formula; space group; system; method; result; lab value
beta-AlLi5O4; -; -; HSE; computed bandgap 6.75 eV; -
SiC: 4H-SiC with 2 C and 1 O added, and 1 Si removed, in charge state −1, structure 74d7f4; -; -; r²SCAN; energy relative to the initial configuration -0.41 eV; -
CuLaSe2; #14; -; r²SCAN; "crystal density 6.40 g cm⁻³; formation energy with respect to competing phases -17 meV per atom; atomisation energy per atom 4.77 eV atom⁻¹"; density = 6.65 g/cm³ (monoclinic, X-ray)
BeRaSe2(120) slab; #14; -; r2SCAN+rVV10; surface formation energy 0.51 J/m2; -
Al2Ru2LaB; #123; -; r²SCAN; cell volume per atom 16.8 Å³ per atom; volume = 16.73 Å³/atom (295 K, diffraction)
CsAsO3; #148; -; vdW-DF3-opt2; E_form -1.52 eV atom⁻¹; -
MgCu3ZnIn; R3m; -; r²SCAN; E_form -0.18 eV atom⁻¹; -
AlNiY; #189; -; r²SCAN; E_form -0.59 eV atom⁻¹; -
delafossite CuCoO2; R-3m; (01-12) surface; PET-MAD; ΔE_ads of undissociated H2O (relaxed and computed with an ML potential) -0.96 eV; -
Pt2PdCs2S4(001) slab; #69; -; r2SCAN+rVV10; surface formation energy 0.17 J/m2; -
H2N-Si(O)-O-Si-CN dimer model with +0.5% imposed strain; -; -; r2SCAN ΔSCF with a full core hole; "O 1s binding energy shift -0.60 eV; Si 2p chemical shift for the left atom 1.69 eV"; -
a hole in zircon HfSiO4; -; -; VASP (tuned hybrid, single points); "polaron self-trapping energy 0.451 eV; E_a (hopping) 0.295 eV; photoionization energy of the trapped carrier 2.07 eV"; -
Si: the Si(001) surface with 1 Ge and 3 O added, and 1 Si removed, structure 1dbbbe; -; -; our DFT code (PBEsol); energy relative to the initial configuration 0.27 eV; -
Sn3CuTi5; #193; -; LDA; E_form -0.42 eV atom⁻¹; -
SnGe2O6; #136; -; r2SCAN+rVV10; "G-modulus 126 GPa; tensile modulus 322 GPa"; -
Bi2Pd3S2; #199; -; r²SCAN; E_form -0.39 eV atom⁻¹; -